{"formula": "Zr3WN6 (zirconium tungsten nitride)", "sg": "Cmc21, No. 36", "xc": "HSE06", "calculated band gap [eV]": 2.60}
{"formula": "NbVO4 (niobium vanadium oxide)", "sg": "I41md, No. 109", "xc": "r2SCAN+U", "bulk modulus [GPa]": 221}
{"formula": "Ti2Fe2Ir2ZnSi", "sg": "P4mm, No. 99", "xc": "r²SCAN", "volume [Å³/atom]": 12.7}
{"formula": "rutile (TiO2)", "xc": "r²SCAN", "electronic permittivity by r2SCAN": 7.00, "measured": "electronic permittivity = 7 (rutile, single crystal, direction not clearly stated)"}
{"formula": "YOI", "sg": "Imm2", "xc": "r2SCAN+rVV10", "formation energy [eV/atom]": -2.94}
{"formula": "Zr3RhIr2In3", "sg": "P-62m", "case": "(10-10) surface", "xc": "r²SCAN", "work function [eV]": 4.09}
{"formula": "Mg4PdPt", "sg": "I422", "case": "spin-orbit: if heavy", "xc": "Ziman's formula (on r2SCAN's electron-phonon coupling, with PBEsol's spin-orbit correction)", "rise of the phonon-limited resistivity with temperature at 300 K in r2SCAN, with any correction for spin-orbit coupling [% per K]": 0.368}
{"formula": "Li2Hf(CN2)3", "sg": "R-3c, No. 167", "xc": "r2SCANh", "electronic permittivity": 4.01, "lowest optical vibration at Γ [cm⁻¹]": 23, "highest vibration at Γ, with the longitudinal shift [cm⁻¹]": 2318}
{"formula": "LaHfN2 (lanthanum hafnium nitride)", "sg": "Fd-3m, No. 227", "xc": "r²SCAN", "shear modulus [GPa]": 124, "Young's modulus [GPa]": 307}
{"formula": "K2(NO3)(N3)", "sg": "Pmc21, No. 26", "xc": "a fit to the RPA's screening (on r2SCAN's bands)", "inverse range of the screening [Å⁻¹]": 1.40}
{"formula": "Ge3Te4", "sg": "R-3m, No. 166", "xc": "rev-vdW-DF2", "density [g/cm³]": 6.27, "energy above competing phases [meV/atom]": 30, "states at Fermi level [per eV per atom]": 0.64}
{"formula": "GaTeCl", "sg": "Pbca, No. 61", "xc": "a calculation of effective masses (r2SCAN on HSE06+D3's structure, without spin-orbit coupling)", "density-of-states mass of the electrons [mₑ]": 1.56, "density-of-states mass of the holes [mₑ]": 3.79, "mean hole mass [mₑ]": 1.34, "electrons' least distance to the next band, among the states near their edge [eV]": 0.07, "electron mass in the lightest direction [mₑ]": 0.57, "electron mass in the heaviest direction [mₑ]": 0.84}
{"formula": "Ta5Nb2", "sg": "P6/mmm", "xc": "r2SCAN, intrinsic part, bands filled at 300 K", "spin Hall conductivity in r2SCAN [ħ/e S/cm]": 75, "spin Hall conductivity in r2SCAN with the spin along its own flow [ħ/e S/cm]": 92}
{"formula": "NaSi2", "sg": "P4132", "xc": "r²SCAN", "volume [Å³/atom]": 21.6}
{"formula": "BaAl4Se7 (barium aluminum selenide)", "sg": "Pc, No. 7", "case": "(10-1) face", "xc": "r²SCAN", "surface energy [J/m2]": 0.39}
{"formula": "ZrPd5Si (zirconium palladium silicide)", "sg": "P4/mmm, No. 123", "xc": "r²SCAN", "calculated band gap [eV]": 0.00}
{"formula": "Pd2Al2O7 (palladium aluminum oxide)", "sg": "C2/m, No. 12", "xc": "HSE06", "calculated band gap [eV]": 3.14}
{"formula": "ZnTe (zinc telluride)", "sg": "P6422, No. 181", "xc": "r2SCAN+rVV10", "density [g/cm³]": 6.29, "energy above competing phases [meV/atom]": 141, "cohesive energy [eV/atom]": 2.49, "measured": "ZnTe (F-43m): cohesive energy = 109 kcal/mol, or 2.36 eV per atom; ZnTe (cubic, F-43m): density = 5.72 g/cm³ (298 K)"}
{"formula": "ScMg3Si4", "sg": "Pmm2", "xc": "r²SCAN", "volume [Å³/atom]": 18.3}
{"formula": "cubic BaZrO3", "sg": "Pm-3m", "xc": "PBEsol", "density [g/cm³]": 6.28, "energy above competing phases [meV/atom]": -46, "measured": "density = 6.232 g/cm³ (perovskite type, X-ray cell volume)"}
{"formula": "Cs2BaPbF6", "sg": "P21/c", "xc": "r²SCAN", "volume [Å³/atom]": 23.4}
{"formula": "WSeS", "sg": "P-3m1", "xc": "PBEsol, with HSE06's band energies", "weighted hole mobility, the mobility times the density-of-states mass to the power 3/2 [cm²/(V s)]": 200, "hole mobility in the basal plane [cm²/(V s)]": 460}
{"formula": "CoMnIn2O6 (cobalt manganese indium oxide)", "sg": "R3, No. 146", "xc": "r2SCAN+U", "largest atomic moment [μB]": 2.79, "magnetisation [T]": 0.63, "lead of parallel spins over the best other order [meV per magnetic atom]": 6.1}
{"formula": "garnet-type Li3Lu3Mo2O12", "case": "temperature: 300", "xc": "r2SCAN+U", "lattice thermal conductivity in its best direction at 300 K by the Boltzmann equation in r2SCAN+U [W/(m K)]": 1.61, "mean lattice thermal conductivity with one isotope of each element at 300 K by the Boltzmann equation in r2SCAN+U [W/(m K)]": 1.67, "share of the heat-carrying phonons' scattering that is by four-phonon collisions at 300 K by the Boltzmann equation in r2SCAN+U [%]": 11.2, "free path beyond which half of the heat is carried at 300 K by the Boltzmann equation in r2SCAN+U [nm]": 9.4, "lattice thermal conductivity along a at 300 K by the Boltzmann equation in r2SCAN+U [W/(m K)]": 1.61, "lattice thermal conductivity along b at 300 K by the Boltzmann equation in r2SCAN+U [W/(m K)]": 1.61}
{"formula": "γ′-GaSe", "xc": "HSE06", "volume [Å³/atom]": 27.9, "measured": "GaSe (P63/mmc): volume = 24.24 Å³/atom (diffraction)"}
{"formula": "Rb2KCd7TlIn3Sb13", "sg": "Cm, No. 8", "xc": "r2SCAN+rVV10", "calculated band gap [eV]": 0.61}
{"formula": "Sr3LaBi3", "sg": "Cc", "xc": "derived from AMSET without the carriers' screening of phonons (r2SCAN's bands fitted to HSE06's, with spin-orbit coupling), and from the phonons' Boltzmann equation (r2SCAN+rVV10)", "peak figure of merit with electrons at 600 K for the lattice scaled from 300 K": 0.63}
{"formula": "CuZn2GaTe4 (copper zinc gallium telluride)", "sg": "I-4, No. 82", "xc": "DD-r2SCANH with spin-orbit coupling", "excess of the least direct gap over the band gap by DD-r2SCANH [eV]": 0.00}
{"formula": "PbNb2O6 (lead niobium oxide)", "sg": "P-31c, No. 163", "xc": "G0W0 with spin-orbit coupling", "calculated band gap [eV]": 4.08}
{"formula": "Ta2MoO8", "sg": "Cmm2", "xc": "r²SCAN", "electronic permittivity by r2SCAN": 6.15}
{"formula": "Ag2InAlTe4 (silver indium aluminum telluride)", "sg": "I-4, No. 82", "case": "temperature: 900, bands: hse06, carriers: electrons, doping: 19", "xc": "perturbation theory (r2SCAN)", "electronic permittivity, as AMSET was given it": 8.5}
{"formula": "MgGeF6", "sg": "R-3", "xc": "r²SCAN", "volume [Å³/atom]": 11.9}